Within PET-MAD-S 1.6 (machine-learned potential), intermetallic ScAuAg in No. 107 (uniaxial strain ∥ [110]: +1%) is found to have a lowest optical phonon at the zone centre (negative if imaginary) of 101.7 cm⁻¹.

Within MEAM (force field), Ti in No. 191 (uniaxial strain ∥ [0001]: -1.5%) is found to have an energy relative to the unstrained cell of 2.328 meV/atom and a uniaxial stress, positive in tension of -2.829 GPa.

Cu2SiSe3 in No. 44 (lattice parameters set to Cu2SiS3 values) was studied in HISS, where its calculated band gap equals 1.13 eV.

the magnesium vanadium arsenide Mg2VAs3 in No. 36 was studied in PET-OMAD-S (machine-learned potential), where its shear modulus (Hill average) equals 7.27 GPa, its Young's modulus (Hill average) equals 20.80 GPa, its highest zone-centre vibration of the computed cell equals 347.1 cm⁻¹, its Poisson's ratio (Hill average) equals 0.430, its longitudinal speed of sound in a polycrystal equals 4.048 km/s and its transverse speed of sound in a polycrystal equals 1.417 km/s.

GaAl3N4 in P3m1 was studied in PBEsol on HSE06 bands + SOC, where its electron mobility at 300 K (mean over directions) equals 903.1 cm²/(V s), its electron mobility at 300 K (in the basal plane) equals 1014 cm²/(V s), its electron mobility at 300 K (along c) equals 681.8 cm²/(V s), its hole mobility at 300 K (mean over directions) equals 25.07 cm²/(V s), its hole mobility at 300 K (in the basal plane) equals 37.43 cm²/(V s) and its hole mobility at 300 K (along c) equals 0.365 cm²/(V s). When Al0.75Ga0.25N (alloy, P63mc) is measured, the electron mobility is 21.1 cm²/(V s) (film, 9.5e+18 carriers per cm³, n-type, Si-doped), the electron mobility is 24 cm²/(V s) (film, 7.3e+18 carriers per cm³, n-type, Si-doped) and the electron mobility is 23.3 cm²/(V s) (film, 8.1e+18 carriers per cm³, n-type, Si-doped).

As4SeS3Br4 in No. 8 was studied in HSE03 (remark: doubtful: it includes the strain energy of another functional's geometry), where its energy of mixing from AsSeBr and AsSBr in the P21/m structure equals -13.25 meV/atom.

Within HSE06+D3(BJ), LuBiO2I2 in P4mm is found to have a calculated band gap of 2.83 eV.

Within PET-OMat-S (machine-learned potential), Hf4Cr in I4/m is found to have a formation energy of 0.09 eV/atom.

Ti2Ru in I4/mmm was studied in PET-OMAD-S (machine-learned potential), where its formation energy equals -0.51 eV/atom.

layered perovskite Sr2Nb2O7 in No. 36 was studied in hybrid DFT (HSE06), where its formation energy equals -3.03 eV/atom.

intermetallic Pd6In3Hf2Ga in No. 65 was studied in r2SCAN+SOC, where its density of states within about 0.4 eV of the Fermi level equals 0.344 states/eV per atom.

Within PBEsol+D3(BJ), PSI in No. 156 is found to have a volume of 22.4 Å³/atom.

CuAl2-type Ta2Ni in No. 140 was studied in vdW-DF, where its calculated band gap equals 0.00 eV. Experimentally, Ta2Ni (I4/mcm) has a band gap of 0 eV (C16, a metal, no gap).

the francium magnesium hydride Fr2MgH4 in No. 139 was studied in r2SCAN+SOC, where its calculated band gap equals 3.25 eV.

Within HISS, the lanthanum gallium germanide LaGa2Ge2 in No. 139 is found to have a density of states within about 0.2 eV of the Fermi level of 0.268 states/eV per atom.

Within DFT (r2SCAN), Sc4BS3 in No. 65 is found to have a formation energy of -1.82 eV/atom.

the calcium scandium oxide Ca4Sc6O13 in No. 217 was studied in DFT (PBEsol), where its bulk modulus equals 77 GPa.

Within DFT (PBEsol), CdHg3S3Te in No. 160 is found to have a bulk modulus of 54 GPa.

KNaAsH in No. 156 was studied in AK13, where its hole mass (harmonic mean over directions) equals 1.570 m_e.

Cd3HgS2Te2 in No. 156 (uniaxial strain ∥ [0001]: +1%) was studied in DFT (r2SCAN), where its lowest optical phonon at the zone centre (negative if imaginary) equals 19.20 cm⁻¹.

CsNa2RhCl6 in R-3 (at 8 GPa) was studied in DFT (LDA), where its volume equals 20.7 Å³/atom.

the titanium zirconium tantalum germanide TiZrTa2Ge2 in No. 107 was studied in hybrid DFT (HSE06), where its formation energy equals -0.63 eV/atom.

the titanium tungsten carbide TiW2C2 in No. 71 was studied in HSE12s+SOC, where its volume equals 11.5 Å³/atom.

Within DFT (PBEsol), K2TeBr4I2 in No. 139 is found to have a mean electronic relative permittivity of 4.869 and a long-wavelength refractive index (mean over directions) of 2.207.

Within hybrid DFT (HSE06), CaIn2O4 in Cmcm (+1.5% biaxial strain in the (100) plane, other dimensions held) is found to have a calculated smallest direct gap of 3.179 eV, an energy relative to the unstrained cell of 6.452 meV/atom and a mean in-plane stress, positive in tension of 5.286 GPa. When unstrained CaIn2O4 (orthorhombic, Pnma) is measured, the band gap is 3.88 eV (powder, diffuse reflectance).

intermetallic Nb2VAu9 in No. 164 was studied in DFT (r2SCAN), where its calculated band gap equals 0.00 eV.

Rb2MnCl5Br in No. 107 was studied in evGW@r2SCAN, where its calculated band gap equals 4.04 eV.

HfZrTi2Ni4Ge4 in No. 6 was studied in hybrid DFT (HSE06), where its lattice constant a equals 7.002 Å, its lattice constant b equals 4.043 Å, its lattice constant c equals 7.021 Å, its density equals 7.891 g/cm³, its mean distance to the nearest neighbour equals 2.424 Å and its β of the conventional cell equals 109.4 °.

Within PET-OMAD-S (machine-learned potential), AlInGaBAs4 in Pm is found to have a bulk modulus of 71 GPa.

BaSbO3 in No. 148 ((11-20) in-plane biaxial strain of -2.25%, no out-of-plane cell relaxation) was studied in evGW@r2SCAN, where its calculated band gap equals 1.89 eV. Experimentally, unstrained BaSbO3 (breathing-distorted cubic perovskite, Fm-3m) has a smallest direct gap of 2.54 eV (powder, 300 K, diffuse reflectance spectroscopy).

intermetallic LaSc2Mg3 in No. 123 was studied in r2SCAN+SOC (remark: doubtful: it includes the strain energy of another functional's geometry), where its formation energy equals -0.06 eV/atom.

Within rev-vdW-DF2, N in No. 15 (uniaxial strain ∥ [001]: -2%) is found to have a volume of 21.0 Å³/atom.